Calculated properties

NbC (P-6m2) was studied in rSCAN, where its mean density of states in a window of roughly ±0.2 eV centred on EF equals 0.794 states/eV per atom and its mean carrier speed at the Fermi energy equals 3.730 10⁵ m/s.
TiLaRbO4 (I4mm, #107) (-2.4% biaxial strain in the (100) plane, other dimensions held) was studied in PBEsol, where its energy relative to the unstrained structure equals 10.47 meV/atom and its avg. in-plane stress (+ = tension) equals -4.245 GPa.
Within SevenNet-0 (machine-learned potential), PbLu3S4 (Pm-3m, #221) (remark: without LO-TO splitting) is found to have an ω_max(Γ) of 235 cm^-1.
Within PBEsol, SiGe5N8 (Pm, #6) (-0.75% uniaxial strain along [001]) (remark: without LO-TO splitting) is found to have an ω_max(Γ) of 942 cm^-1.
Within PBEsol, Be2KBO3F2 (R32, #155) is found to have a unit cell dimension a of 4.432 angstrom, a c-axis length of 18.80 angstrom, a crystal density of 2.397 g cm⁻³ and an average nearest-neighbor distance ⟨dNN⟩ of 1.598 angstrom. As measured, it has a = 4.427, c = 18.744 Å and a density of 2.4 g/cm³ (single crystal).
Within r2SCAN, TiSn2Ba3O9 (P4/mmm, #123) is found to have a hole eff. mass (directional harmonic avg.) of 1.813 m_0.
Within PBEsol, GaNaK2As2 (Ibam, #72) (-3% biaxial strain in the (001) plane, other dimensions held) (remark: without LO-TO splitting) is found to have an ω_max(Γ) of 236 cm^-1.
Within r2SCAN, YTaO4 (P-4m2) is found to have an E_f of -3.36 eV/atom. Experimentally, YTaO4 (M' monoclinic, P2/c) has a formation enthalpy of -2067 kJ/mol, or -3.571 eV/atom (powder, 298 K, oxide melt solution calorimetry with literature oxide enthalpies).